{"formula": "CuTe2Cl", "case": "two-dimensional (2D) nanosheet, +2.4% equibiaxial in-plane strain", "xc": "WC", "calculated direct gap Eg,dir [eV]": 1.200}
{"formula": "trigonal YAlO3", "sg": "P3m1", "xc": "DFT-PBEsol", "calculated direct gap Eg,dir [eV]": 3.051}
{"formula": "La2SiGeO7", "sg": "Cm", "xc": "HSEsol", "calculated direct gap Eg,dir [eV]": 5.971}
{"formula": "rhombohedral CuAuLi4Sb2", "sg": "R3m", "case": "(0001) plane strained biaxially by +1%", "xc": "PBE0", "calculated direct gap Eg,dir [eV]": 1.133}
{"formula": "NaCl-type LiH", "case": "uniaxial strain ∥ [111]: -0.8%", "xc": "GW (G0W0@LDA)", "calculated direct gap Eg,dir [eV]": 4.622}
{"formula": "anatase TiO2", "sg": "I41/amd", "case": "at 6 GPa", "xc": "DFT-PBEsol", "calculated direct gap Eg,dir [eV]": 2.433, "experiment": "TiO2 (anatase, I41/amd) at ambient pressure: smallest direct gap = 3.5 eV"}
{"formula": "BSb", "case": "two-dimensional (2D) nanosheet", "xc": "HSE06@PBE", "calculated direct gap Eg,dir [eV]": 0.566}
{"formula": "trigonal GeSiO4", "sg": "P321", "xc": "HSE06@PBE", "calculated direct gap Eg,dir [eV]": 5.915}
{"formula": "rhombohedral Nb2LiNaO6", "sg": "R3", "xc": "GW (G0W0@PBE)", "calculated direct gap Eg,dir [eV]": 4.650}
{"formula": "open-framework Si (Si24)", "xc": "B3LYP", "calculated direct gap Eg,dir [eV]": 1.790, "experiment": "smallest direct gap = 1.51 eV (single crystal, optical absorption)"}
{"formula": "ferroelectric LiNbO3", "sg": "R3c", "case": "-1.6% uniaxial strain along [0001]", "xc": "HSE06@PBE", "calculated direct gap Eg,dir [eV]": 5.510, "experiment": "unstrained LiNbO3 (R3c): smallest direct gap = 3.9 eV (single crystal, 298 K, direct transition)"}
{"formula": "trigonal GaInSSe", "sg": "P3m1", "case": "(0001) plane strained biaxially by +1.2%", "xc": "PBE0@PBE", "calculated direct gap Eg,dir [eV]": 1.655}